- monoclinic KHf2PbS6 (C2/c, monoclinic): MACE-MPA-0 (machine-learned potential) ΔHf -1.19 eV/atom
- PtSn4-type IrSn4, -3.6% equibiaxial strain in (010): DFT (PBEsol) volume per atom 21.8 Å3/atom; vs measured: unstrained IrSn4 (I41/acd): volume = 22.66 Å³/atom (diffraction)
- MnRh2Sb (I4/mmm): DFT-LDA electronic density of states near the Fermi level (within about 0.2 eV) 0.406 states/eV per atom, Fermi velocity averaged over the Fermi surface 4.462 10⁵ m/s, spin polarization near the Fermi level 5.78 %, highest spin moment of any atom 3.351 μ_B, E_MCA (positive: easy axis, negative: easy plane) -0.239 meV atom⁻¹, magnetocrystalline anisotropy energy density (positive for an easy axis) -2.639 MJ/m³
- monoclinic AsFCl2 (Cm, monoclinic): rev-vdW-DF2 electron band mass 0.95 m_0
- NbCoNiAl (P-43m): DFT-LDA (remark: doubtful: it includes the strain energy of another functional's geometry) relative energy vs. F-43m ordering -5.840 meV atom⁻¹
- fcc rhodium metal, -1% equibiaxial strain in (110): MEAM (force field) total energy per atom referenced to zero strain 4.904 meV atom⁻¹, average in-plane normal stress (+ tensile, − compressive) -5.804 GPa
- B3 hafnium nitride: r2SCAN meta-GGA electronic density of states near the Fermi level (within about 0.2 eV) 0.298 states/eV per atom, arithmetic mean of the Voigt and Reuss shear moduli 92.68 GPa, Hill-averaged Young's modulus 241.4 GPa, relative energy vs. the P63/mmc polymorph 230.5 meV atom⁻¹, VRH Poisson's ratio 0.302, isotropic aggregate VP 5.475 km/s; vs measured: HfN (NaCl type, Fm-3m): Young's modulus = 464 GPa; HfN (cubic, Fm-3m): Poisson's ratio = 0.25; HfN (rock salt, Fm-3m): shear modulus = 174 GPa
- LuNi2Si3 (I4/mmm): PET-OMat-S (machine-learned potential) elastic constant C44 87.59 GPa, VRH Poisson's ratio 0.264, isotropic aggregate VP 5.759 km/s, transverse sound velocity vt of the polycrystalline aggregate 3.262 km/s, Debye temperature derived from elastic moduli 440.4 K
- tetragonal TaCo2Al5 (I4/mmm, tetragonal), at a pressure of 3 GPa: r²SCAN+rVV10 volume per atom 13.2 Å3/atom
- monoclinic Fe2Se3O12 (P2_1/c, monoclinic): HISS (remark: not the ground state) magnetic moment 0.59 Bohr magnetons per atom
- hexagonal Zr3Co2Cu3 (P-62m, hexagonal): MS-PBEl electronic density of states near the Fermi level (within about 0.2 eV) 0.884 states/eV per atom
- rhombohedral CoPtGeSi3 (R3m, rhombohedral): r2SCAN meta-GGA ΔHf -0.36 eV/atom
- SrCaIrGaO6 (Cm), +2% uniaxial strain along [001]: HSE06 hybrid DFT magnetic moment 0.20 Bohr magnetons per atom
- C9H6CrO3 (P21/m), at 1 GPa: r²SCAN+D3(BJ) electron band mass 2.42 m_0
- hexagonal RhCo6Pt (P-6m2, hexagonal): PBEsol+SOC magnetic moment 1.40 Bohr magnetons per atom
- trigonal InPbGaF6 (P312, trigonal): DFT (PBEsol) electron band mass 0.57 m_0
- hexagonal LuNiPb (P6_3mc, hexagonal), at a pressure of 8 GPa: PET-OMat-S (machine-learned potential) volume per atom 19.1 Å3/atom
- tetragonal copper niobium selenide (I-42m, tetragonal): DFT (PBEsol) volume per atom 21.2 Å3/atom
- hexagonal SrTl2P2 (P6_3/mmc, hexagonal): PET-OMAD-S+D3(BJ) (machine-learned potential) lowest optical-branch frequency at the BZ center (negative for an imaginary mode) 16.92 cm⁻¹
- rhombohedral HgZn3Se3Te (R3m, rhombohedral): Stillinger-Weber (force field) bulk elastic modulus 66 GPa
- AuPdSn4 (I-4m2): SevenNet-l3i5 (machine-learned potential) (remark: without LO-TO splitting) maximum zone-center phonon frequency (no LO-TO splitting) 137 cm⁻¹
- orthorhombic La2Hg6SiGe (Amm2, orthorhombic), in the unit cell of La2Zn6SiGe: SG4 calculated band gap 0.00 eV
- triclinic W2Rh2CoAl5 (P1, triclinic), ordered P1 structure: optPBE-vdW (remark: doubtful: it includes the strain energy of another functional's geometry) relative energy vs. C2/m ordering -1.491 meV atom⁻¹
- TaFe6Al (P4/mmm): WC (remark: doubtful: it includes the strain energy of another functional's geometry) ΔHf -0.12 eV/atom
- Ag2SiSeTe2 (Cmc21), -0.8% biaxial strain in the (100) plane: HSE06 hybrid DFT calculated direct band gap 1.491 eV
- rhombohedral Sn4Si3 (R3m, rhombohedral): GFN1-xTB (tight binding) volume per atom 28.4 Å3/atom
- trigonal Ti3PO2 (P-3m1, trigonal): WC (remark: doubtful: it includes the strain energy of another functional's geometry) ΔHf -1.92 eV/atom
- hexagonal ErAgIn (P-62m, hexagonal): DFT (PBEsol) ΔHf -0.39 eV/atom
- GaBSi4Sb2 (I-4): DFT (PBEsol) electronic density of states near the Fermi level (within about 0.2 eV) 0.075 states/eV per atom
- Mg2TeO5 (C2/c): mTASK electron band mass 0.63 m_0
- RuSn2 (P4/mmm): DFT (PBEsol) ΔHf -0.14 eV/atom
- tetragonal Ba3In2Se6 (I4/mmm, tetragonal): MACE-MPA-0 (machine-learned potential) (remark: without LO-TO splitting) maximum zone-center phonon frequency (no LO-TO splitting) 230 cm⁻¹